Calculated properties

With r2SCAN meta-GGA, we obtain for NaYbO2 in R-3m (remark: the magnetic order is undecided) a largest atomic moment of 0.91 μB, a magnetisation of 0.22 T and a lead of parallel spins over the best other order of 0.0 meV per magnetic atom. Experimentally, it has a saturation moment per atom of 0.34 μB (powder, in a saturating field, 0.47 K, high-field magnetization).
With r²SCAN+rVV10, we obtain for orthorhombic Rh3Zn5 in #62 a density of 9.95 g/cm³, an energy above competing phases of 5 meV/atom, a cohesive energy of 3.67 eV/atom and a states at Fermi level of 0.23 per eV per atom.
Calculations on CdAu2F8 in P422 with r2SCAN meta-GGA yield a volume of 15.3 Å³ per atom. In experiments on CdAu2F8 (P4/mcc), the volume is 15.55 Å³/atom (diffraction).
Calculations on rhombohedral Li8PtO6 in #148 with the RPA on the volume (on PBEsol's orbitals) yield a volume by the RPA of 8.47 Å³ per atom.
With r2SCAN meta-GGA, we obtain for triclinic Li11Co2N7 in #1 a density of 2.64 g/cm³, an energy above competing phases of 63 meV/atom and a cohesive energy of 3.37 eV/atom.
With r²SCAN+rVV10, we obtain for rhombohedral CsInO2 in #166 a formation energy of -1.72 eV per atom.
With GGA-PBE, we obtain for gamma-P3N5 in Imm2 a net magnetic moment of 0.00 μB per atom.
With r²SCAN+D4, we obtain for triclinic Si2H5Cl2 in #1 a formation energy of -0.33 eV per atom.
Calculations on LaCoGeH2 in P-6m2 with r²SCAN+rVV10 yield a volume of 13.3 Å³ per atom.
Calculations on hexagonal NaBF4 (sodium fluoborate) in #181 with GGA-PBE yield a volume of 14.7 Å³ per atom. Measurements on NaBF4 (Cmcm) find a volume of 12.11 Å³/atom (diffraction).
With r2SCAN meta-GGA, we obtain for LiOsWO6 in P-31c a volume of 10.4 Å³ per atom.
With r²SCAN+U, we obtain for LiMn3O6 in P1 a volume of 9.4 Å³ per atom.